Calculated properties

vdW-DF2 gives MoF5 (molybdenum pentafluoride) (C2/m) a ΔHf of -2.7 eV atom⁻¹. In the lab, it shows a formation enthalpy of -1385 kJ/mol, or -2.392 eV/atom. B3LYP predicts that LaOs4Sb12 (Im-3) has a lattice constant a of 9.480 Å. Experiment gives it a = 9.303 Å (filled skutterudite). HSE06+D3 gives L12 TiRh3 a ΔHf of -0.8 eV atom⁻¹. BLYP gives HfAg (P4/nmm) a mean atomic volume of 21 Å^3/atom. r²SCAN with independent particles and HSE06's gap, where absorption reaches 1 per μm predicts that LaCuOS (P4/nmm) (on the r2SCAN structure) has a calculated Eg,opt of 3.01 eV. Experiment gives it a band gap of 3.1 eV (ZrCuSiAs type, direct). vdW-DF-cx gives zinc-blende magnesium sulfide a ΔHf of -1.5 eV atom⁻¹. Measurements on MgS (Fm-3m) find a formation enthalpy of -346 kJ/mol (298.15 K). HSE06 hybrid DFT gives 3R-copper gallium oxide a ΔHf of -1.4 eV atom⁻¹. r²SCAN0 gives α-Bi2O2(SeO3) (Aem2) an electronic dielectric constant of 4.16. OFR2 predicts that α-titanium silicon carbide has a mean atomic volume of 12 Å^3/atom. As measured, it has a volume of 11.96 Å³/atom (diffraction). r²SCAN+D3 gives c-hafnium(IV) nitride a G_iso of 129 GPa, an isotropic Young's modulus of 327 GPa, a Poisson coefficient ν in the isotropic approximation of 0.265, a C11 of 431 GPa, a C12 of 132 GPa and a C13 of 132 GPa. HSE06 hybrid DFT gives NaYbP2S6 (P-1) a calculated lowest direct bandgap of 1.63 eV. optB88-vdW gives B2 TiOs (Pm-3m) a mean atomic volume of 15 Å^3/atom. Measurements on TiOs (Pm-3m) find a volume of 14.47 Å³/atom (diffraction). r²SCAN-L gives orthorhombic silicon disulfide (Ibam) a calculated lowest direct bandgap of 3.32 eV. r²SCAN0 predicts that hexagonal InGaO3 (P63/mmc) has a calculated E_gap of 4.6 eV. In experiments on InGaO3 (β-Ga2O3 type, C2/m), the band gap is 3.3 eV (approximate). r²SCAN+D4 gives CsCl-type CsI (Pm-3m) a highest zone-center phonon frequency with LO-TO splitting of 88.1 cm^-1 and a longitudinal-optical (LO) phonon frequency at the Brillouin zone center of 88.1 cm^-1. Experiment gives CsI (Pm-3m) a zone-centre LO phonon of 85 cm⁻¹ (CsCl type, infrared reflectivity oscillator fit). LC-ωPBE predicts that Cd2SnO4 (cadmium stannate) (Pbam) (at the r2SCAN geometry) has a calculated E_gap of 7.3 eV.